Task: estimate the WC result for trigonal CrMoCN (space group P3m1) (+2% (0001) biaxial strain, out-of-plane dimension fixed).
Answer: computed energy gap 0.00 eV

Task: estimate the PET-OMat-S (machine-learned potential) result for Ce2AsCl2I (space group P4mm) (+3% uniaxial strain along [001]).
Answer: energy difference ΔE with respect to the unstrained lattice 5.562 meV atom⁻¹ and uniaxial stress (+ tensile, − compressive) 2.087 GPa

Task: estimate the PBEsol result for monoclinic InCuO (space group P21/m).
Answer: E_form -0.46 eV atom⁻¹

Q: What does EAM (force field) give for orthorhombic FePt5 (space group Cmmm)?
A: The compression modulus is 282 GPa.

Task: estimate the r2SCAN+D3(BJ) result for triclinic C32H22Br2O2 (space group P-1) (external pressure of 2 GPa) (remark: doubtful: two programs disagree under rVV10).
Answer: CBM effective mass 3.87 m_0

Experimentally, unstrained ScTe (P63/mmc) has a volume of 24.71 Å³/atom (293 K, diffraction).
Q: What does HSE06 give for hexagonal scandium monotelluride (space group P63/mmc) (biaxial ε_∥ = +1%, (0001) plane)?
A: The atomic volume is 25.2 Å^3/atom.

Task: estimate the HSE06 result for hexagonal Sc2Hf3Fe (space group P63/mmc).
Answer: electronic density of states near the Fermi level (within about 0.4 eV) 1.031 states/eV per atom

Task: estimate the PBEsol result for orthorhombic Fe4Cu3Pt2 (space group Imm2).
Answer: atomic volume 12.3 Å^3/atom

Q: What does r²SCAN give for orthorhombic ordered Zr5Cu2In0.5Ga0.5 (space group Cmmm) (external pressure of 10 GPa)?
A: The first-shell Ga bond distance (max.) is 3.023 angstrom and the relative change in volume ΔV/V_0 is -7.643 %.

Q: What does r²SCAN give for monoclinic NbMoCu2Al4 (space group C2)?
A: The electronic density of states near the Fermi level (within about 0.4 eV) is 0.578 states/eV per atom.

Task: estimate the PBEsol result for orthorhombic MoFeGa (space group Imm2) (120-degree spiral spin configuration).
Answer: magnetic moment 0.00 μ_B/atom

Q: What does PBEsol give for rhombohedral MoRu3Ge4 (space group R3)?
A: The atomic volume is 14.3 Å^3/atom.

Q: What does r²SCAN give for Heusler FeCo2Ge (space group Fm-3m) (+2% biaxial strain in the (001) plane)?
A: The atomic volume is 11.8 Å^3/atom.

Task: estimate the PBEsol result for rock-salt MgS (space group Fm-3m).
Answer: computed energy gap 2.73 eV

Task: estimate the HSEsol result for Ti2WAl2 (space group C2/m) (+1.2% biaxial strain in the (001) plane).
Answer: atomic volume 15.8 Å^3/atom

Task: estimate the GW (G0W0 from r2SCAN) result for TlCu2InCl6 (space group R-3) (-0.75% uniaxial strain along [11-20]).
Answer: computed lowest direct band-gap energy E_dir 2.751 eV

Task: estimate the rev-vdW-DF2 result for tetragonal Sr2NiO2Br2 (space group I4/mmm) (antiferromagnetic order between adjacent (110) planes).
Answer: atomic volume 19.6 Å^3/atom

Q: What does rVV10 give for rhombohedral CB4Cl6O (space group R3m) (+1.5% [0001]/[11-20] shear strain) (remark: doubtful: two programs disagree under rVV10)?
A: The CBM effective mass is 2.14 m_0.

Task: estimate the MS2 result for trigonal CrRhGa (space group P3m1).
Answer: magnetic moment 1.03 μ_B/atom

Q: What does MACE-MPA-0 (machine-learned potential) give for monoclinic CuZrPO5 (space group C2/c)?
A: The atomic volume is 13.6 Å^3/atom.

As measured, NiTiO3 (hexagonal, R-3) has a density of 5 g/cm³ (298 K).
Task: estimate the r²SCAN result for rhombohedral nickel(II) titanate (space group R-3).
Answer: ρ 5.090 g/cm³, average nearest-neighbor distance 1.890 angstrom, a-axis length 5.020 angstrom and c lattice constant 27.72 angstrom

Task: estimate the MACE-MPA-0 (machine-learned potential) result for ZrAg6Al (space group P4/mmm).
Answer: elastic modulus C11 150.4 GPa, elastic modulus C12 26.66 GPa, elastic modulus C13 79.44 GPa, elastic modulus C33 120.7 GPa and elastic modulus C44 45.46 GPa

Q: What does r2SCAN+D3(BJ) give for rhombohedral NbMoS4 (space group R3m) (external pressure of 4.5 GPa)?
A: The computed energy gap is 0.00 eV.

Task: estimate the PBEsol result for orthorhombic Rh3NiAl6 (space group Amm2) (external pressure of 12 GPa).
Answer: atomic volume 12.6 Å^3/atom